MgC2 [P42/mnm], In substituting for Mg, 1 in 16; DFT-HSE06 (remark: doubtful: the cell's symmetry or starting geometry may have kept it from a lower structure); theoretical maximum bandgap in the neighbourhood of the Fermi energy 3.525 eV; theoretical E<sub>LUMO</sub> − E<sub>HOMO</sub> 0.000 eV
MgCdZn<sub>4</sub>S<sub>6</sub> (magnesium cadmium zinc sulfide) [P3m1, trigonal], neutral vacancy on the Zn sublattice (site 2 of 4), 36-atom cell; B3LYP (remark: doubtful: the moment doesn't fit the electron count, so bands are partly filled on this k-mesh); theoretical maximum bandgap in the neighbourhood of the Fermi energy 2.039 eV; theoretical E<sub>LUMO</sub> − E<sub>HOMO</sub> 0.000 eV; total magnetization of the cell 1 μB; maximum atom-resolved spin moment 0.266 μB
CaF<sub>12</sub>Sb<sub>2</sub> [C2, monoclinic], neutral vacancy on the F sublattice (site 1 of 6), 45-atom cell; HSE06+D3(BJ); theoretical maximum bandgap in the neighbourhood of the Fermi energy 2.915 eV; theoretical E<sub>LUMO</sub> − E<sub>HOMO</sub> 2.138 eV; total magnetization of the cell 1 μB; maximum atom-resolved spin moment 0.152 μB
K2Zn3O4 [C2/c]; DFT-HSE06; theoretical maximum bandgap in the neighbourhood of the Fermi energy 3.114 eV; theoretical E<sub>LUMO</sub> − E<sub>HOMO</sub> 3.114 eV
Ca<sub>3</sub>InN<sub>3</sub> (calcium indium nitride) [P6<sub>3</sub>/m, hexagonal], neutral vacancy on the Ca sublattice, 28-atom cell; DSH (remark: doubtful); theoretical maximum bandgap in the neighbourhood of the Fermi energy 1.729 eV; theoretical E<sub>LUMO</sub> − E<sub>HOMO</sub> 1.729 eV
In<sub>2</sub>Sn<sub>3</sub>S<sub>7</sub> (indium tin sulfide) [P2<sub>1</sub>/m, monoclinic], neutral vacancy on the S sublattice (site 2 of 7), 48-atom cell; DFT (LDA); theoretical maximum bandgap in the neighbourhood of the Fermi energy 0.616 eV; theoretical E<sub>LUMO</sub> − E<sub>HOMO</sub> 0.616 eV
MoSe<sub>4</sub>Te<sub>4</sub>W<sub>3</sub> [P-6m2, hexagonal]; DFT-r2SCAN; theoretical maximum bandgap in the neighbourhood of the Fermi energy 0.567 eV; theoretical E<sub>LUMO</sub> − E<sub>HOMO</sub> 0.567 eV
Pb<sub>5</sub>STe<sub>4</sub> [C2/m, monoclinic], Pb-site Na (next to 6 Te), 1 in 15; DFT-HSE06; theoretical maximum bandgap in the neighbourhood of the Fermi energy 1.183 eV; theoretical E<sub>LUMO</sub> − E<sub>HOMO</sub> 0.000 eV
zirconium disulphide [C2/m, monoclinic]; DFT-HSE06; theoretical maximum bandgap in the neighbourhood of the Fermi energy 1.798 eV; theoretical E<sub>LUMO</sub> − E<sub>HOMO</sub> 1.798 eV; vs lab value: ZrS2 (1T, P-3m1): band gap 1.7 eV
Mo<sub>4</sub>S<sub>7</sub>Te [Cm, monoclinic]; HSE06+D3(BJ); theoretical maximum bandgap in the neighbourhood of the Fermi energy 1.057 eV; theoretical E<sub>LUMO</sub> − E<sub>HOMO</sub> 1.057 eV
AgAlSiS4 [I-4]; revM06; theoretical maximum bandgap in the neighbourhood of the Fermi energy 5.683 eV; theoretical E<sub>LUMO</sub> − E<sub>HOMO</sub> 5.683 eV
half-Heusler GePtTi; WC; theoretical maximum bandgap in the neighbourhood of the Fermi energy 0.879 eV; theoretical E<sub>LUMO</sub> − E<sub>HOMO</sub> 0.879 eV
beta-BaO<sub>14</sub>P<sub>4</sub>V<sub>2</sub>, O-site F (site 5 of 7), 1 in 28; DFT-HSE06 (remark: doubtful); theoretical maximum bandgap in the neighbourhood of the Fermi energy 2.009 eV
MgAu<sub>2</sub>F<sub>8</sub> (magnesium gold fluoride) [P2<sub>1</sub>/c, monoclinic], Mg-site Ag, 1 in 4; DFT-HSE06 (remark: doubtful); theoretical maximum bandgap in the neighbourhood of the Fermi energy 2.234 eV
GeSi<sub>7</sub> [Pmn2<sub>1</sub>, orthorhombic], Ge-site Sn, 1 in 4; MS-B86bl (remark: doubtful: the cell isn't fully relaxed); theoretical maximum bandgap in the neighbourhood of the Fermi energy 0.649 eV; theoretical E<sub>LUMO</sub> − E<sub>HOMO</sub> 0.649 eV
Pb<sub>3</sub>CdSn<sub>2</sub>Se<sub>6</sub> (lead cadmium tin selenide) [P1, triclinic]; DFT-PBEsol; theoretical maximum bandgap in the neighbourhood of the Fermi energy 0.219 eV; theoretical E<sub>LUMO</sub> − E<sub>HOMO</sub> 0.219 eV
K<sub>3</sub>Cu<sub>3</sub>P<sub>2</sub> (potassium copper phosphide) [R-3m, rhombohedral], neutral Cu antisite on the P site, 32-atom cell; DFT-HSE06; theoretical maximum bandgap in the neighbourhood of the Fermi energy 0.999 eV; theoretical E<sub>LUMO</sub> − E<sub>HOMO</sub> 0.999 eV
ditantalum pentoxide [Cmmm, orthorhombic]; MS1; theoretical maximum bandgap in the neighbourhood of the Fermi energy 2.452 eV; theoretical E<sub>LUMO</sub> − E<sub>HOMO</sub> 2.452 eV; vs lab value: Ta2O5 (phase not stated): band gap 4.0 eV (approximate)
RbK2TlCl4 [P2/m], Se_Cl (next to 3 K, 1 Rb and 2 Tl), 1 out of 16; DFT-HSE06; theoretical maximum bandgap in the neighbourhood of the Fermi energy 3.066 eV; theoretical E<sub>LUMO</sub> − E<sub>HOMO</sub> 1.083 eV; total magnetization of the cell 1 μB; maximum atom-resolved spin moment 0.598 μB
Cd<sub>2</sub>HgZnS<sub>4</sub> (cadmium mercury zinc sulfide) [P-4m2, tetragonal]; DFT-HSE06; theoretical maximum bandgap in the neighbourhood of the Fermi energy 1.734 eV; theoretical E<sub>LUMO</sub> − E<sub>HOMO</sub> 1.734 eV
spinel zinc gallium oxide, Zn-site B, 1 in 8; DFT (LDA); theoretical maximum bandgap in the neighbourhood of the Fermi energy 2.479 eV; theoretical E<sub>LUMO</sub> − E<sub>HOMO</sub> 0.000 eV
Sc<sub>5</sub>InN<sub>6</sub> (scandium indium nitride) [Pmmm, orthorhombic], neutral vacancy on the Sc sublattice (site 3 of 3), 24-atom cell; DFT-r2SCAN; theoretical maximum bandgap in the neighbourhood of the Fermi energy 1.625 eV; theoretical E<sub>LUMO</sub> − E<sub>HOMO</sub> 0.000 eV
CoC4N6 [Pnnm], S substituting for N (next to 1 C), 1 in 24; DFT-HSE06; theoretical maximum bandgap in the neighbourhood of the Fermi energy 2.372 eV; theoretical E<sub>LUMO</sub> − E<sub>HOMO</sub> 2.372 eV; total magnetization of the cell 5 μB; maximum atom-resolved spin moment 1.578 μB
lanthanum yttriate [P-6m2, hexagonal]; r2SCAN+SOC; theoretical maximum bandgap in the neighbourhood of the Fermi energy 2.244 eV; theoretical E<sub>LUMO</sub> − E<sub>HOMO</sub> 2.244 eV
gadolinium titanate pyrochlore; HISS; theoretical maximum bandgap in the neighbourhood of the Fermi energy 5.244 eV; theoretical E<sub>LUMO</sub> − E<sub>HOMO</sub> 5.244 eV; maximum atom-resolved spin moment 6.904 μB; vs lab value: band gap 3.5 eV (cubic pyrochlore), ordered moment 7 μB (pyrochlore, polycrystal, for Gd, 0.8 K, on the ordered three quarters of Gd spins, intermediate phase, 160Gd-enriched, polarised neutron diffraction)
MgCu2SiSe4 [Pmn21], Au substituting for Si, 1 in 4; DFT-PBEsol; theoretical maximum bandgap in the neighbourhood of the Fermi energy 0.755 eV; theoretical E<sub>LUMO</sub> − E<sub>HOMO</sub> 0.000 eV
Ba2MgP2 [Ibam]; DFT-HSE06; theoretical maximum bandgap in the neighbourhood of the Fermi energy 1.293 eV; theoretical E<sub>LUMO</sub> − E<sub>HOMO</sub> 1.293 eV
Bi4Si3O12 [I-43d], Sb substituting for Bi, 1 in 8; r2SCAN50; theoretical maximum bandgap in the neighbourhood of the Fermi energy 8.243 eV; theoretical E<sub>LUMO</sub> − E<sub>HOMO</sub> 8.243 eV; vs lab value: undoped Bi4Si3O12 (I-43d): optical gap 4.35 eV (single crystal, transmission cut-off wavelength)
WMoS2Te2 [R3m], Br substituting for S (next to 3 Mo), 1 in 8; r2SCAN+rVV10; theoretical maximum bandgap in the neighbourhood of the Fermi energy 0.291 eV; theoretical E<sub>LUMO</sub> − E<sub>HOMO</sub> 0.000 eV
cubic monocalcium silicate perovskite [Pm-3m, cubic], Si-site Mo, 1 in 8; SCAN+rVV10 (remark: doubtful: the run may have ended in a false, metastable or unconverged electronic or spin state); theoretical maximum bandgap in the neighbourhood of the Fermi energy 1.973 eV; theoretical E<sub>LUMO</sub> − E<sub>HOMO</sub> 0.000 eV
CO<sub>4</sub>Si [P2<sub>1</sub>, monoclinic], C-site Ga, 1 in 4; DFT-HSE06; theoretical maximum bandgap in the neighbourhood of the Fermi energy 5.297 eV; theoretical E<sub>LUMO</sub> − E<sub>HOMO</sub> 1.760 eV; total magnetization of the cell 1 μB; maximum atom-resolved spin moment 0.587 μB
HfSnO<sub>4</sub> (hafnium tin oxide) [I-4m2, tetragonal], neutral vacancy on the O sublattice (next to 1 Hf and 2 Sn), 30-atom cell; DD-r2SCANH; theoretical maximum bandgap in the neighbourhood of the Fermi energy 3.645 eV; theoretical E<sub>LUMO</sub> − E<sub>HOMO</sub> 3.645 eV